NaCl-type TeYb by AM05 -> ΔE_f -1.51 eV/atom
Ca(OH)2 in P-3m1 by MS2 -> ΔE_f -1.89 eV/atom [experiment: formation enthalpy -986.09 kJ/mol, or -2.044 eV/atom (portlandite, 298 K)]
tetragonal scheelite BiO4V by r2SCAN+rVV10 -> ΔE_f -2.17 eV/atom
chalcopyrite CuGaSe2 in I-42d by PBE+D3 -> ΔE_f -0.43 eV/atom [experiment: formation enthalpy -316.6 kJ/mol]
pyrochlore O7Sn2Ta2 by revPBE+D3 -> ΔE_f -2.13 eV/atom
Re2P in Pnma by DFT (r2SCAN) -> ΔE_f -0.31 eV/atom
orthorhombic CsPbBr3 in Pnma by DFT (r2SCAN) -> ΔE_f -1.50 eV/atom
rock-salt LaS by HSEsol -> ΔE_f -2.42 eV/atom [experiment: formation enthalpy -455 kJ/mol (298 K, thermochemical tables)]
GeP4Rb4S12 in C2/c by optB86b-vdW -> ΔE_f -0.72 eV/atom
rock-salt CsF by PBE+D3 -> ΔE_f -2.72 eV/atom [experiment: formation enthalpy -554.8 kJ/mol (298 K, thermochemical table)]
monazite-type O4SeSr by DFT (LDA) -> ΔE_f -1.99 eV/atom [experiment: formation enthalpy -1143 kJ/mol (298 K)]
Cs3I9Sb2 in P-3m1 by hybrid DFT (HSE06) -> ΔE_f -0.99 eV/atom